Simulation summary

We ran HSE06+D3 on argon (Ar) [#166] (remark: doubtful: two programs disagree under rVV10) and found that its mean nearest-neighbour distance is 3.909 Å, its lattice constant a is 3.914 Å, its cell length c is 28.72 Å and its min. NN distance for Ar is 3.909 Å.

We ran DFT-r2SCAN on strontium fluorotitanate (SrTiF₆) [#225] and found that its average volume per atom is 19.7 Å^3/atom.

We ran DFT-PBEsol on Eu₃SnTe₅Zn [#160] (-1.5% equibiaxial strain in (0001)) and found that its lattice constant a is 4.333 Å, its cell length c is 55.34 Å, its crystallographic density Dx is 7.075 g/cm³, its mean nearest-neighbour distance is 3.081 Å, its minimum first-shell distance around Zn is 2.920 Å and its longest Zn–X distance (X = first-shell neighbor) is 2.923 Å.

We ran DFT-PBEsol on B2 AgSc and found that its bulk modulus B0 is 92 GPa.

We ran DFT (LDA) on Ag₂O₄PbSn [#187] (remark: doubtful: it includes the strain energy of another functional's geometry) and found that its formation energy from the elements is -0.82 eV/atom.

When GeN₈PbSi₄ [#82] (applied [100]–[001] shear of +3%) is calculated with DFT-r2SCAN, the electron effective mass is 0.42 m_0.

We ran HLE17 on bismuth oxyselenide (Bi₂O₂Se) [#139] (under uniaxial strain of -2.4% in the [100] direction, other dimensions fixed) and found that its electron effective mass is 0.21 m_0. Experiment gives unstrained Bi2O2Se (body-centred tetragonal, I4/mmm) an electron mass of 0.14 m_e (single crystal, in the basal plane, 10 K, ARPES).

When beta-indium(II) selenide (under uniaxial strain of -1% in the [0001] direction) is calculated with PET-MAD-S 1.6+D3(BJ) (machine-learned potential), the min. optical phonon freq. at Γ (imag. as negative) is 18.88 cm⁻¹.

When Ge₃HfSiW [#5] is calculated with MS0 (remark: doubtful: it includes the strain energy of another functional's geometry), the formation energy from the elements is -0.16 eV/atom.

When HfZrPt2AlBi [I-4] (-2% uniaxial strain along [001]) is calculated with DFT-PBEsol, the computed energy band gap is 0.83 eV.

We ran DFT-PBEsol on CuGaU [#189] and found that its C13 is 99.94 GPa, its C33 is 192.7 GPa, its C44 is 59.21 GPa, its maximum spin magnetic moment on a single atom is 1.927 μ_B, its isotropic Poisson ratio (VRH) is 0.344 and its longitudinal sound speed in the polycrystalline material is 3.786 km s⁻¹.

We ran DFT-r2SCAN on CoAl5 [P-62m] and found that its average volume per atom is 14.2 Å^3/atom.

We ran DFT-PBEsol on Ta₇W₃ [#12] and found that its DOS near EF (about ±0.2 eV) is 0.969 states/eV per atom.

When HgHO [C2/m] is calculated with vdW-DF2 (remark: without LO-TO splitting), the maximum zone-center phonon frequency (no LO-TO splitting) is 4330 cm⁻¹.

When GeMo₃Nb₃Pb [#146] (under uniaxial strain of +3% in the [0001] direction) is calculated with DFT-r2SCAN, the mean ε_trans is -0.904 %.

When CNaO₅Pu [#194] is calculated with mBEEF, the net spin moment is 0.38 μ_B/atom.

When InN₂Sc [#26] is calculated with DFT (LDA), the average volume per atom is 14.5 Å^3/atom.

We ran AM05 on D022 Pd₃V [#139] and found that its DOS near EF (about ±0.2 eV) is 0.852 states/eV per atom, its mean carrier speed at the Fermi energy is 2.854 10⁵ m/s, its spin polarisation in the vicinity of the Fermi level is 10.42 % and its maximum spin magnetic moment on a single atom is 0.164 μ_B.

When CaGaPbPt₂ [#129] (-0.8% equibiaxial strain in (001)) is calculated with LAK, the DOS near EF (about ±0.2 eV) is 0.456 states/eV per atom.

We ran DFT-PBEsol on Co₂MnNi₉ [#139] (I4/mmm ordered phase, 67% dissimilar pairs) and found that its formation energy from the elements is -0.02 eV/atom.

We ran DFT-HSE06 on Hf₇N₄Ta [#156] and found that its formation energy from the elements is -1.26 eV/atom.

When Zr2VSSe5 [P3m1] is calculated with TM, the net spin moment is 0.12 μ_B/atom.

When Bi₂LiNbO₆ [#146] (R3 ordered phase, 67% dissimilar pairs) is calculated with DFT-PBEsol (remark: doubtful: a label or description may not fit the structure that was computed), the lattice constant a is 5.719 Å, the cell length c is 14.38 Å, the crystallographic density Dx is 7.509 g/cm³ and the mean nearest-neighbour distance is 2.073 Å.

We ran vdW-DF3-opt1 on GeSb2Te4 [I-4m2] and found that its average volume per atom is 31.3 Å^3/atom.

When TiCu2Al [Fm-3m] (-2.4% biaxial strain in the (111) plane) is calculated with DFT (LDA), the computed energy band gap is 0.00 eV.

We ran DFT-r2SCAN on Al₅Cu₃IrNi [#99] and found that its crystallographic density Dx is 7.490 g/cm³, its mean nearest-neighbour distance is 2.539 Å, its lattice constant a is 2.948 Å, its cell length c is 14.71 Å and its mean distance between the iridium site and the 14 closest atoms is 2.751 Å.

When KMoOsO6 [P312] is calculated with DFT-r2SCAN, the median energy of optical transitions is 4.520 eV.

We ran DFT-HSE06 on La₄O₃ [#139] (+0.5% equibiaxial strain in (001)) and found that its computed energy band gap is 0.00 eV.

We ran MACE-MPA-0 (machine-learned potential) on BaLi₂S₃SeSi [#1] and found that its min. optical phonon freq. at Γ (imag. as negative) is 73.85 cm⁻¹.

We ran DFT-r2SCAN on AsCu₃S₄ [#121] (under 1.5 GPa) (remark: doubtful: the gap is so narrow that the bands may be crossed or inverted) and found that its computed smallest valence-to-conduction band gap at the same k-point is 0.214 eV. When AsCu3S4 (I-42m) at ambient pressure is measured, the band gap is 1.2 eV.

We ran DFT-PBEsol on Hf₂Rh₃Y₂ [#166] and found that its formation energy from the elements is -0.75 eV/atom.

We ran MACE-MPA-0 (machine-learned potential) on SSbSc₂ [#166] and found that its C44 is 63.74 GPa, its isotropic Poisson ratio (VRH) is 0.238, its longitudinal sound speed in the polycrystalline material is 5.210 km s⁻¹, its polycrystalline shear wave velocity is 3.056 km s⁻¹ and its Debye temperature derived from elastic moduli is 364.1 K.